Computed values

r2SCAN+rVV10 run on wulfenite (PbMoO4) [I41/a] finished: calculated minimum direct band gap = 3.01 eV
r2SCAN+D4 run on elemental iodine [I4/mmm, no. 139], no spin finished: average volume per atom = 39.2 Å^3/atom; vs measured: I (Cmce): volume 41.15 Å³/atom (100 K, diffraction)
r2SCAN run on B-ditantalum pentoxide finished: average volume per atom = 12.0 Å^3/atom; vs measured: Ta2O5 (Pmmm): volume 12.73 Å³/atom (diffraction)
optB86b-vdW run on NaNbBr₈ [P-1, no. 2], no spin finished: heat of formation = -0.80 eV/atom
PBEsol run on VPtAl [F-43m] finished: heat of formation = -0.51 eV/atom
r2SCAN+rVV10 run on TlTaOI4 [C2] finished: magnetic moment per atom = 0.00 μ_B/atom
r2SCAN run on BaSrBe2Si2 [P-6m2] finished: average volume per atom = 22.9 Å^3/atom
r2SCAN run on RbZr2(AsO4)3 [R-3c] finished: average volume per atom = 16.5 Å^3/atom
HSE06 run on Rb4MgZnO4 [I222] finished: magnetic moment per atom = 0.00 μ_B/atom
r2SCAN run on Y₃Cu₂Si₄ [P-62m, no. 189] finished: average volume per atom = 18.7 Å^3/atom
HSE06 run on Rb₂PdTe₂ [Immm, no. 71] finished: calculated bandgap = 1.10 eV
r2SCAN run on Nb₂RuB₂ [P4/mbm, no. 127] finished: crystallographic density Dx = 8.64 g/cm^3, E_hull (compound itself excluded from the hull) = 44 meV per atom, cohesive energy per atom = 6.99 eV/atom, electronic density of states at the Fermi level N(EF) = 0.48 per eV per atom